formula; symmetry; case; functional; remark; result; observed
(010)-oriented Sr2ScBiO6 surface; P21/c; 5.8 Å thick; r2SCAN+D3(BJ)-ATM; -; surface formation energy 1.34 J m⁻²; -
Sc2PbZrO6; Pmn21; substitutional S impurity at the O site (site 1 of 4), 1 out of 24; DFT-PBEsol; -; energy of substitution 3.57 eV; -
Fe2ZnAl; I4/mmm; substitutional Hg impurity at the Zn site, 1 out of 9; vdW-DF; -; "electronic density of states near the Fermi level (within about 0.4 eV) 0.717 states/eV per atom; spin polarization near EF -56.49 %; net magnetic moment of the simulation cell (spin only) 36.85 μB; largest atomic spin magnetic moment 2.160 μB"; -
CsK11Ga12H12; C2/m; close dopant pair; HISS; doubtful; theoretical energy separation between the highest filled and lowest empty states 0.197 eV; -
(010)-oriented InAl2Sb3 surface; Cc; 13.3 Å thick; DFT-r2SCAN; -; theoretical energy gap 1.03 eV; -
CaAgF4; I4/mcm; -; DFT-PBEsol; -; electronic density of states near the Fermi level (within about 0.4 eV) 0.437 states/eV per atom; -
MoGeO4; I41md; neutral Ge-on-Mo antisite, 24-atom supercell, referenced to the pure elements; DFT (LDA); doubtful: it includes the strain energy of another functional's geometry; defect formation energy 0.57 eV; -
Sn5Si2Ge7; R3m; neutral Sn monovacancy (site 5 of 5), supercell size: 42 atoms; r2SCAN+SOC; doubtful: a label or description may not fit the structure that was computed; electronic density of states near the Fermi level (within about 0.4 eV) 0.185 states/eV per atom; -
NaBTiO4; I-4; -; DFT-r2SCAN; -; "cell parameter a 4.922 angstrom; c-axis length 7.281 angstrom; mass density 2.743 g/cm3; average distance from each atom to its closest neighbor 1.649 angstrom; separation of the closest pair of atoms 1.473 angstrom"; -
Rb2TeO4; I4/mmm; F substituting for O (next to 2 Te), 1 in 20; r2SCAN+rVV10; -; energy of substitution -0.77 eV; -
Hf3TiC2N2; C2/m; neutral C vacancy (next to 6 Hf), 48-atom cell, from the pure elements; DFT-HSE06; doubtful: it includes the strain energy of another functional's geometry; defect formation energy 1.24 eV; -
(11-20)-oriented Hf6ZrTi2 surface; P6/mmm; 9.7 Å thick; DFT-HSE06; -; electronic density of states near the Fermi level (within about 0.2 eV) 0.914 states/eV per atom; -
CuTa2O6; P-1; (001) surface, 5.9 Å film; r2SCAN+SOC; not the ground state; valence band maximum below the vacuum level 5.62 eV; -
(11-20)-oriented Nb3VN4 surface; P3m1; 6.2 Å thick; PET-OMAD-S (machine-learned potential); -; surface formation energy 1.36 J m⁻²; -
(11-20)-oriented MgSc2N surface; P63/mmc; 4.8 Å thick; DFT-r2SCAN; -; surface formation energy 1.46 J m⁻²; -
triclinic copper tungstate; P-1; -; revM11; not the ground state; "theoretical energy separation between the highest filled and lowest empty states 8.340 eV; largest atomic spin magnetic moment 0.782 μB"; ordered moment 0.67 μB (triclinic cuproscheelite, for Cu)
(11-20)-oriented LaRuSbO6 surface; P312; 10.5 Å thick; N12; -; largest atomic spin magnetic moment 1.214 μB; -
In2S3; R-3c; Y substituting for In, 1 in 12; vdW-DF2; doubtful: it includes the strain energy of another functional's geometry; energy of substitution -4.30 eV; -
TaCuGaAl; Pmmm; neutral Ga-on-Cu antisite, 32-atom supercell, referenced to the pure elements; DFT-HSE06; doubtful: it includes the strain energy of another functional's geometry; defect formation energy 0.37 eV; -
Sc3PdAg3O8; C2/m; -; DFT-r2SCAN; -; "cell parameter a 10.95 angstrom; lattice constant b 6.285 angstrom; c-axis length 7.523 angstrom"; -
Hf4Co7Ge6; Im-3m; W substituting for Co (6-fold site), 1 in 14; DFT-r2SCAN; -; electronic density of states near the Fermi level (within about 0.4 eV) 0.441 states/eV per atom; -
(100)-oriented U2Ir2Sn surface; P4/mbm; 11.4 Å thick; PBEsol+SOC; doubtful; "electronic density of states near the Fermi level (within about 0.2 eV) 2.125 states/eV per atom; largest atomic spin magnetic moment 1.732 μB; magnitude of the largest atomic orbital magnetic moment 2.236 μB"; -
silver gallium telluride; P21/c; -; DFT-PBEsol; -; atomic volume 28.8 A^3/atom; AgGaTe2 (I-42d): volume 29.51 Å³/atom (diffraction)
(010)-oriented SnSiGe2 surface; Pmc21; film thickness: 7.1 Å, termination: H; DFT-PBEsol; -; surface energy γ relative to the bulk crystal and gas-phase H2 0.373 J m⁻²; -